Computed values

At the HSE06 level, orthorhombic ZrSi2C3 (space group Imm2) (+1.5% axial strain in the [010] direction) shows a calculated min. direct gap of 1.057 eV, an E(ε) − E(0) of 1.731 meV per atom and an applied uniaxial stress (σ > 0 for tension) of 3.046 GPa.

At the SevenNet-l3i5 (machine-learned potential) level, cubic TaNiCu4 (space group F-43m) (lattice fixed to that of TaPtCu4) (remark: without LO-TO splitting) shows a top zone-centre optical mode of 365 cm^-1.

According to r2SCAN, AlBP2 (space group P3m1) (+1.5% uniaxial strain along [1-100]) has an atomic volume of 16.1 Å3/atom.

According to HSEsol+SOC, trigonal Ta2CB (space group P-3m1) (lattice fixed to that of Ta2CN) has a density of states N(E) averaged over approximately E_F ± 0.2 eV of 0.497 states/eV per atom.

According to vdW-DF3-opt1, tetragonal NbRh2Cu (space group P4/mmm) has a density of states N(E) averaged over approximately E_F ± 0.2 eV of 0.257 states/eV per atom and a mean magnitude of the group velocity on the Fermi surface of 4.841 10⁵ m/s.

According to r2SCAN, RhPdO2 delafossite (-2% axial strain in the [11-20] direction) has a lattice constant c of 18.17 Å, a theoretical density of 8.389 g/cc, a ⟨d_NN⟩ of 2.004 Å, a smallest first-neighbour distance of oxygen of 1.999 Å, a maximum first-shell O–neighbour separation r_max of 2.029 Å and an average transverse strain of 0.625 %. Experiment gives unstrained RhPdO2 (R-3m) a = 3.021, c = 18.083 Å (powder X-ray diffraction).

According to r2SCAN, MgZn5CdSe7 (space group Cm) (remark: without LO-TO splitting) has a top zone-centre optical mode of 299 cm^-1.

According to r2SCAN, orthorhombic Mo2InSn3 (space group Fmm2) has a minimum optical phonon frequency ω_min at the Γ point (imaginary modes negative) of 96.79 cm^-1.

According to AM05, fcc Pt (+3% axial strain in the [111] direction) has an atomic volume of 15.0 Å3/atom. Experimentally, unstrained Pt (Fm-3m) has a volume of 15.09 Å³/atom (diffraction).

At the TPSS level, orthorhombic TiNbMo6 (space group Amm2) shows a density of states N(E) averaged over approximately E_F ± 0.2 eV of 0.587 states/eV per atom.

At the rVV10 level, Ca4TaNbN6 (space group C2) shows a ΔE_f of -1.35 eV/atom.

According to PBEsol+D3(BJ), orthorhombic In3NP2 (space group Imm2) has a ΔE_f of -0.09 eV/atom.

According to PBEsol, Fe3SnAl2 (space group P4/mmm) (on the lattice of Fe3GaAl2) has a calculated band gap E_g of 0.00 eV.

At the HSE06 level, tetragonal Co4Ga3Ge (space group P4/mmm) shows a calculated band gap E_g of 0.00 eV.

At the PET-OMat-S (machine-learned potential) level, orthorhombic MgCd2ZnSTe3 (space group Amm2) shows a bulk modulus B of 38 GPa.

At the SCAN+rVV10 level, tetragonal RbLi2SeCl (space group I4mm) (remark: doubtful: the cell isn't fully relaxed) shows an electron band mass of 0.41 m0.

At the B3LYP level, tetragonal KCoO2 (space group P4/nmm) (+1% equibiaxial strain in (001)) (remark: not the ground state) shows an atomic volume of 15.1 Å3/atom. Measurements on unstrained KCoO2 (P4/nmm) find a volume of 14.36 Å³/atom (diffraction).

According to PBEsol, orthorhombic InAl3AsBi3 (space group Amm2) has a ΔE_f of 0.02 eV/atom.

According to PET-MAD-S 1.6 (machine-learned potential), FrYSe2 (space group R-3m) has an atomic volume of 33.9 Å3/atom.

According to r2SCAN+SOC, triclinic Na2AgTlBr2Cl4 (space group P1) has an atomic volume of 26.6 Å3/atom.

According to r2SCAN, MnCo5Pd2 (space group I4/mmm) (remark: without LO-TO splitting) has a top zone-centre optical mode of 295 cm^-1.

According to MACE-MPA-0+D3(BJ) (machine-learned potential), rhombohedral Sb2Se2Te (space group R-3m) (shear strain of +4.5% between the [11-20] and [0001] directions) (remark: without LO-TO splitting) has a top zone-centre optical mode of 199 cm^-1.

According to optB88-vdW, YSc2GaN4 (space group Pmm2) has a calculated min. direct gap of 2.592 eV.

At the PET-MAD-S 1.6 (machine-learned potential) level, Y2AsBi (space group P4/nmm) shows a minimum optical phonon frequency ω_min at the Γ point (imaginary modes negative) of -30.24 cm^-1.

At the PBEsol+SOC level, tetragonal FeCo2NiN (space group P4/mmm) shows a total magnetic moment per atom of 1.19 Bohr magnetons per atom.

At the optB88-vdW level, orthorhombic LiCa2Mg3Au6 (space group Cmmm) (remark: doubtful: it includes the strain energy of another functional's geometry) shows a ΔE_f of -0.72 eV/atom.

According to HSE06+D3(BJ), IO2F (space group Cc) (+1% biaxial strain in the (010) plane) (remark: doubtful: it relaxed to a cell whose proportions differ from the given one's by over 8%) has a calculated min. direct gap of 4.449 eV, an E(ε) − E(0) of 0.399 meV per atom and an average of the two in-plane principal stresses (tension taken as positive) of 0.352 GPa.

At the HSE06 level, Tl2CuAgS2 (space group P-4m2) shows a calculated band gap E_g of 0.97 eV.

At the LDA level, monoclinic Mg2Pb4TeSSe4 (space group C2/m) shows an orientationally averaged effective hole mass (harmonic average) of 0.175 m0.

At the HISS level, tetragonal IrIn6 (space group P4/mmm) (+3% equibiaxial strain in (110)) (remark: doubtful) shows an E(ε) − E(0) of 9.722 meV per atom.

According to PBEsol+D3(BJ), tetragonal Cs2K2Mg4SbAs3 (space group I4mm) (-0.75% equibiaxial strain in (001)) has an atomic volume of 28.0 Å3/atom.

According to PBEsol, orthorhombic Rb2PdF3Cl (space group Amm2) (lattice fixed to that of K2PdF3Cl) (remark: without LO-TO splitting) has a top zone-centre optical mode of 526 cm^-1.